DFT results

TaNb3C3 (R3m), +1.5% biaxial strain in the (0001) plane by DFT-r2SCAN -> volume 12.7 Å³ per atom
Si3CGe2 (Cm, #8), under biaxial strain of +2% in the (010) plane by PET-OMat-S (machine-learned potential) -> volume 17.9 Å³ per atom
Nb2O4Se (C2/m, #12), pressure: 6 GPa by WC -> volume 20.3 Å³ per atom
Pb3SSeTe (P3m1, #156) by AM05 -> volume 29.3 Å³ per atom
GeCSi2O8 (P3), at 15 GPa by PET-OMAD-S (machine-learned potential) -> volume 11.7 Å³ per atom
MgPb2S2Se (Imm2, #44), under biaxial strain of +1.5% in the (100) plane by MACE-MPA-0 (machine-learned potential) -> volume 25.7 Å³ per atom
Mg2SiO4 (P-3m1, #164), -1% [0001] uniaxial strain by rigid-ion Morse (force field) -> volume 10.7 Å³ per atom [experiment: unstrained Mg2SiO4 (Pnma): volume 10.34 Å³/atom (diffraction)]
In2GaAs3 (P63mc), +1% biaxial strain in the (0001) plane by PET-MAD-S 1.6 (machine-learned potential) -> volume 27.0 Å³ per atom
AuCuP (P4/nmm, #129) by DFT-PBEsol -> volume 15.5 Å³ per atom
hcp Fe (P63/mmc) by DFT-PBEsol -> volume 9.8 Å³ per atom [experiment: Fe (Im-3m): volume 11.76 Å³/atom (298 K, diffraction)]
LiSn2As2 (R-3m, #166) by DFT (LDA) -> volume 22.5 Å³ per atom
Au, -1.6% [001] uniaxial strain by r2SCAN+D3(BJ) -> volume 17.5 Å³ per atom [experiment: unstrained Au (Fm-3m): volume 16.96 Å³/atom (diffraction)]
MnCo7 (P4/mmm, #123), under biaxial strain of +1.2% in the (001) plane by MEAM (force field) -> volume 11.2 Å³ per atom
MoN (P6_3mc, #186) by DFT-PBE -> volume 12.0 Å³ per atom
CdAs (P6_3mc, #186) by DFT-PBE -> volume 27.3 Å³ per atom
wurtzite InSb by BLYP -> volume 39.1 Å³ per atom [experiment: InSb (F-43m): volume 33.85 Å³/atom (diffraction)]